Calculated properties

AuNiSn2 (space group P3m1) | SevenNet-l3i5 (machine-learned potential) | bulk elastic modulus 90 GPa
cadmium metastannate (CdSnO3) (space group R32) | PBE+D3(BJ) | bulk elastic modulus 140 GPa [lab value: CdSnO3 (phase not stated): bulk modulus = 185 GPa]
MgZnSnO4 (space group Imma) | DFT (PBEsol) | bulk elastic modulus 159 GPa
LiCdF3 (space group Pm-3m) | DFT (PBE) | bulk elastic modulus 87 GPa
CsRbLiInCl6 (space group F-43m) | PET-MAD-S 1.6 (machine-learned potential) | bulk elastic modulus 25 GPa
villiaumite (sodium fluoride) | DFT-LDA | bulk elastic modulus 62 GPa [lab value: bulk modulus = 48.3 GPa (adiabatic)]
PbInO3 (space group Pm-3m) | MACE-MPA-0 (machine-learned potential) | bulk elastic modulus 92 GPa
LaCu3S3 (space group R-3) | MACE-MPA-0 (machine-learned potential) | bulk elastic modulus 66 GPa
zincblende zinc oxide | PW91 | bulk elastic modulus 132 GPa [lab value: ZnO (wurtzite, P63mc): bulk modulus = 143 GPa]
rocksalt indium nitride (space group Fm-3m) | rev-vdW-DF2 | bulk elastic modulus 159 GPa [lab value: bulk modulus = 170 GPa]
CdHgS2 (space group P-4m2) | r2SCAN meta-GGA | bulk elastic modulus 59 GPa
chalcopyrite magnesium silicon nitride | SevenNet-l3i5 (machine-learned potential) | bulk elastic modulus 176 GPa [lab value: MgSiN2 (Pna21): bulk modulus = 184 GPa (powder)]
Zr3Ti2Ge3 (space group P63/mcm) | PET-OMat-S (machine-learned potential) | bulk elastic modulus 122 GPa
HfZrGe2O8 (space group I-4m2) | SevenNet-0 (machine-learned potential) | bulk elastic modulus 193 GPa
cinnabar (mercury sulfide) | PET-MAD-S 1.6+D3(BJ) (machine-learned potential) | bulk elastic modulus 27 GPa [lab value: bulk modulus = 19.4 GPa (cinnabar, powder, compressibility data)]
2H-SiGe | DFT-LDA | bulk elastic modulus 86 GPa
InAlAs2 (space group P4/mmm) | PET-OMat-S (machine-learned potential) | bulk elastic modulus 70 GPa
ZrV (space group Cmmm) | MACE-MPA-0 (machine-learned potential) | bulk elastic modulus 95 GPa
TaSe4 (space group P4/mcc) | r2SCAN meta-GGA | bulk elastic modulus 56 GPa
luzonite-type In3GaAs4 (space group P-43m) | DFT-LDA | bulk elastic modulus 62 GPa
CrMoC (space group P3m1) | SevenNet-l3i5 (machine-learned potential) | bulk elastic modulus 272 GPa
fcc silver | PET-OMat-S (machine-learned potential) | bulk elastic modulus 88 GPa [lab value: bulk modulus = 103.8 GPa (300 K, adiabatic)]
LiAgPbN2 (space group P-4m2) | DFT (PBEsol) | bulk elastic modulus 85 GPa
α′-Ag3In | DFT (PBE) | bulk elastic modulus 79 GPa